compound	space group	case	theory	remark	calculated band gap [eV]	observed
Hg₂Cd₄S₃Se₃	P3m1	-	HSE	-	0.8	-
GeSi3	R3m	-1.2% biaxial strain in the (0001) plane	PBE0	-	1.6	-
GaIn₃Se₃S	-	freestanding sheet, biaxial strain ε∥ = -1.2%	r²SCAN	-	2.4	-
MgPt₆Li	P4/mmm	at the lattice parameters of LiPt₆Zn	GGA-PBE	-	0.0	-
Al₂Ga₂CdMgO₈	Imm2	-	HSE06@PBE	-	4.5	-
Be3MgO4	I-42m	-0.5% biaxial strain in the (100) plane	PBE0	-	8.5	-
AlGaSb₂	P-4m2	-	HSE	-	1.4	-
CuPt-ordered In₂PAs	-	-	HSE	-	0.9	-
HfSi₂O₆	C222	[100]–[010] shear strain: +3.6%	HSE06@PBE	-	6.7	-
BN (boron nitride)	Fmm2	-	DFT-LDA	-	3.2	BN (hexagonal, P63/mmc): band gap 6.0 eV
CuAu-ordered AlGaAs2	P-4m2	+3% biaxial strain in the (110) plane, other dimensions held	HSE	-	1.2	-
4H-germanium	P6₃/mmc	[1-100]–[11-20] shear strain: +1.8%	GGA-PBE	-	0.0	-
Zr₃Hf₂O₁₀	I4/mmm	ε_biax = +0.75% in the (001) plane	GGA-PBE	-	3.3	-
Li₆CSe	P-6m2	-	PBE+SOC	-	0.0	-
LaNbO₄ (lanthanum orthoniobate)	I4₁/a	pressurized to 3 GPa	r2SCANh	doubtful: the step to a band edge, which was taken from another method's bands, may not hold here	5.5	LaNbO4 (C2/c): optical gap 4.35 eV (from a fit that allows for excitons, at an unstated temperature, by diffuse reflectance, on a powder)
MgHfTa2O8	C2	-	HSE06@PBE	-	5.7	-